| crystal | symmetry | case | expt. | functional | remark | result |
|---|---|---|---|---|---|---|
| PbCdS2 | R-3m | on the lattice of PbCdSe2 | - | PET-OMAD-S (machine-learned potential) | - | arithmetic mean of the Voigt and Reuss shear moduli 12.38 GPa; modulus of elasticity (Hill average) 33.74 GPa; single-crystal elastic constant C11 61.85 GPa; single-crystal elastic constant C12 34.44 GPa; single-crystal elastic constant C13 25.82 GPa; single-crystal elastic constant C33 73.30 GPa |
| Fe2PdPt3Ni2 | Cmmm | - | - | EAM (force field) | - | arithmetic mean of the Voigt and Reuss shear moduli 54.62 GPa; modulus of elasticity (Hill average) 150.5 GPa; Poisson's ratio (Voigt–Reuss–Hill average) 0.378; speed of sound (longitudinal, polycrystalline) 4.313 km s⁻¹; isotropic aggregate V_S 1.912 km s⁻¹; Debye temperature from elastic constants 274.7 K |
| NiCu2Al | R3m | - | - | EAM (force field) | doubtful: it relaxed to a cell whose proportions differ from the given one's by over 8% | arithmetic mean of the Voigt and Reuss shear moduli 27.04 GPa; modulus of elasticity (Hill average) 72.67 GPa; single-crystal elastic constant C11 122.2 GPa; single-crystal elastic constant C12 56.80 GPa; single-crystal elastic constant C13 45.63 GPa; single-crystal elastic constant C33 158.4 GPa |
| silver vanadium niobium oxide Ag2VNbO6 | Fm-3m | - | - | SevenNet-0 (machine-learned potential) | - | arithmetic mean of the Voigt and Reuss shear moduli 54.67 GPa; modulus of elasticity (Hill average) 149.0 GPa; single-crystal elastic constant C11 287.8 GPa; single-crystal elastic constant C12 127.8 GPa; single-crystal elastic constant C44 42.21 GPa; Poisson's ratio (Voigt–Reuss–Hill average) 0.363 |
| Si | - | at 3 GPa | Si (Fd-3m) at ambient pressure: shear modulus 66.7 GPa (298 K, Voigt-Reuss-Hill average), Young's modulus 162 GPa; Si (cubic, Fd-3m) at ambient pressure: C11 165.6 GPa (single crystal); Si (diamond, Fd-3m): C44 79 GPa (single crystal, 298 K, p-type, 160 ohm cm, Debye-Sears effect); Si (diamond, Fd-3m) at ambient pressure: C12 63.9 GPa (single crystal, pure), Poisson's ratio 0.22 (single crystal) | CHGNet 0.3.0 (machine-learned potential) | - | arithmetic mean of the Voigt and Reuss shear moduli 55.19 GPa; modulus of elasticity (Hill average) 144.3 GPa; single-crystal elastic constant C11 183.5 GPa; single-crystal elastic constant C12 95.56 GPa; single-crystal elastic constant C44 64.27 GPa; Poisson's ratio (Voigt–Reuss–Hill average) 0.307 |
| rock-salt InN | - | - | - | r2SCAN | - | arithmetic mean of the Voigt and Reuss shear moduli 106.4 GPa; modulus of elasticity (Hill average) 268.0 GPa; single-crystal elastic constant C11 289.3 GPa; single-crystal elastic constant C12 134.0 GPa; single-crystal elastic constant C44 131.3 GPa |
| ordered HgS0.75Te0.25 | P3m1 | - | - | PET-MAD-S 1.6 (machine-learned potential) | - | arithmetic mean of the Voigt and Reuss shear moduli 13.51 GPa; modulus of elasticity (Hill average) 37.11 GPa; single-crystal elastic constant C11 67.09 GPa; single-crystal elastic constant C12 41.47 GPa; single-crystal elastic constant C13 34.73 GPa; single-crystal elastic constant C33 82.97 GPa |
| Sr2ZrNbO6 | P4/mmm | - | - | MACE-MPA-0 (machine-learned potential) | - | arithmetic mean of the Voigt and Reuss shear moduli 77.59 GPa; modulus of elasticity (Hill average) 200.2 GPa; Poisson's ratio (Voigt–Reuss–Hill average) 0.290; speed of sound (longitudinal, polycrystalline) 7.016 km s⁻¹; isotropic aggregate V_S 3.816 km s⁻¹; Debye temperature from elastic constants 523.5 K |
| cadmium tin selenide Cd2SnSe3 | P-3m1 | on the lattice of Pb2SnSe3 | - | PBE | - | arithmetic mean of the Voigt and Reuss shear moduli 6.67 GPa; modulus of elasticity (Hill average) 18.30 GPa; single-crystal elastic constant C11 44.97 GPa; single-crystal elastic constant C12 17.43 GPa; single-crystal elastic constant C13 9.74 GPa; single-crystal elastic constant C33 51.43 GPa |
| copper mercury chloride Cu2HgCl4 | I-42m | - | - | PBEsol | - | arithmetic mean of the Voigt and Reuss shear moduli 4.24 GPa; modulus of elasticity (Hill average) 11.81 GPa; single-crystal elastic constant C11 24.52 GPa; single-crystal elastic constant C12 20.10 GPa; single-crystal elastic constant C13 14.56 GPa; single-crystal elastic constant C33 21.66 GPa |
| SnSSe | P3m1 | on the lattice of ZrSSe | - | PET-OMAD-S+D3(BJ) (machine-learned potential) | - | arithmetic mean of the Voigt and Reuss shear moduli 26.79 GPa; modulus of elasticity (Hill average) 68.57 GPa; single-crystal elastic constant C11 137.9 GPa; single-crystal elastic constant C12 48.42 GPa; single-crystal elastic constant C13 27.04 GPa; single-crystal elastic constant C33 51.18 GPa |
| YAg2Al3 intermetallic | P6/mmm | - | - | PET-OMat-S (machine-learned potential) | - | arithmetic mean of the Voigt and Reuss shear moduli 38.49 GPa; modulus of elasticity (Hill average) 100.5 GPa; single-crystal elastic constant C11 126.7 GPa; single-crystal elastic constant C12 65.57 GPa; single-crystal elastic constant C13 59.71 GPa; single-crystal elastic constant C33 157.8 GPa |
| ordered Sn0.1Si0.4Ge0.5 | Cm | - | - | PET-OMat-S (machine-learned potential) | - | arithmetic mean of the Voigt and Reuss shear moduli 44.62 GPa; modulus of elasticity (Hill average) 108.8 GPa; Poisson's ratio (Voigt–Reuss–Hill average) 0.219; empirically estimated Vickers hardness 6.737 GPa; speed of sound (longitudinal, polycrystalline) 5.412 km s⁻¹; isotropic aggregate V_S 3.245 km s⁻¹ |
| B1 CdS | - | - | CdS (P63mc): Young's modulus 45 GPa; CdS (hexagonal, P63mc): shear modulus 15 GPa (polycrystal, 293 K) | PBE+D3 | - | arithmetic mean of the Voigt and Reuss shear moduli 39.26 GPa; modulus of elasticity (Hill average) 101.4 GPa; single-crystal elastic constant C11 138.8 GPa; single-crystal elastic constant C12 51.92 GPa; single-crystal elastic constant C44 36.69 GPa |
| Al4PAsSb2 | P1 | - | - | PET-OMat-S (machine-learned potential) | - | arithmetic mean of the Voigt and Reuss shear moduli 34.19 GPa; modulus of elasticity (Hill average) 86.08 GPa |
| Mn2PI | Cm | - | - | MACE-MPA-0 (machine-learned potential) | doubtful | arithmetic mean of the Voigt and Reuss shear moduli 15.17 GPa; modulus of elasticity (Hill average) 39.62 GPa; highest Gamma-point phonon wavenumber of the calculated cell 320.3 cm^-1; Poisson's ratio (Voigt–Reuss–Hill average) 0.306; speed of sound (longitudinal, polycrystalline) 3.188 km s⁻¹; isotropic aggregate V_S 1.685 km s⁻¹ |
| beryllium tin arsenide BeSnAs2 | R3m | - | - | PET-MAD-S 1.6 (machine-learned potential) | - | arithmetic mean of the Voigt and Reuss shear moduli 40.00 GPa; modulus of elasticity (Hill average) 98.71 GPa; single-crystal elastic constant C11 122.4 GPa; single-crystal elastic constant C12 32.92 GPa; single-crystal elastic constant C13 28.80 GPa; single-crystal elastic constant C33 130.3 GPa |
| Ge5Si9 | R3m | - | - | Tersoff (force field) | - | arithmetic mean of the Voigt and Reuss shear moduli 54.70 GPa; modulus of elasticity (Hill average) 136.3 GPa; single-crystal elastic constant C11 171.9 GPa; single-crystal elastic constant C12 53.64 GPa; single-crystal elastic constant C13 43.36 GPa; single-crystal elastic constant C33 180.0 GPa |
| ordered Hf0.25Zr0.75O2 | P2 | - | - | MACE-MPA-0 (machine-learned potential) | - | arithmetic mean of the Voigt and Reuss shear moduli 66.37 GPa; modulus of elasticity (Hill average) 174.3 GPa; Poisson's ratio (Voigt–Reuss–Hill average) 0.313; speed of sound (longitudinal, polycrystalline) 6.246 km s⁻¹; isotropic aggregate V_S 3.260 km s⁻¹; Debye temperature from elastic constants 463.5 K |
| barium ruthenium niobium oxide Ba2RuNbO6 | P4/mmm | - | - | MACE-MPA-0 (machine-learned potential) | - | arithmetic mean of the Voigt and Reuss shear moduli 70.73 GPa; modulus of elasticity (Hill average) 184.2 GPa; single-crystal elastic constant C11 256.0 GPa; single-crystal elastic constant C12 105.0 GPa; single-crystal elastic constant C13 114.0 GPa; single-crystal elastic constant C33 221.4 GPa |
| Zr | Fm-3m | - | Zr (P63/mmc): Young's modulus 94 GPa (commercially pure), Poisson's ratio 0.35 (298 K, grade 702, commercial purity); Zr (hcp, P63/mmc): shear modulus 33.3 GPa (polycrystal, 298 K, annealed) | SevenNet-0 (machine-learned potential) | - | arithmetic mean of the Voigt and Reuss shear moduli 1.76 GPa; modulus of elasticity (Hill average) 5.25 GPa; single-crystal elastic constant C11 99.40 GPa; single-crystal elastic constant C12 85.68 GPa; single-crystal elastic constant C44 0.35 GPa; Poisson's ratio (Voigt–Reuss–Hill average) 0.490 |
| MoSeTe | P-6m2 | - | - | SevenNet-l3i5+D3(BJ) (machine-learned potential) | - | arithmetic mean of the Voigt and Reuss shear moduli 16.31 GPa; modulus of elasticity (Hill average) 43.76 GPa; single-crystal elastic constant C11 118.5 GPa; single-crystal elastic constant C12 65.30 GPa; single-crystal elastic constant C13 14.88 GPa; single-crystal elastic constant C33 50.28 GPa |
| lithium chromium oxide LiCrO2 | C2/m | - | LiCrO2 (R-3m): ordered moment 2.68 μB (for Cr, neutron diffraction) | LDA | - | arithmetic mean of the Voigt and Reuss shear moduli 88.97 GPa; modulus of elasticity (Hill average) 222.2 GPa; maximum local spin moment 2.094 Bohr magnetons; Poisson's ratio (Voigt–Reuss–Hill average) 0.249; speed of sound (longitudinal, polycrystalline) 7.534 km s⁻¹; isotropic aggregate V_S 4.358 km s⁻¹ |
| Li2TlPb intermetallic | Fm-3m | - | - | PBE | - | arithmetic mean of the Voigt and Reuss shear moduli 11.70 GPa; modulus of elasticity (Hill average) 31.10 GPa; single-crystal elastic constant C11 38.87 GPa; single-crystal elastic constant C12 25.99 GPa; single-crystal elastic constant C44 17.44 GPa; Poisson's ratio (Voigt–Reuss–Hill average) 0.329 |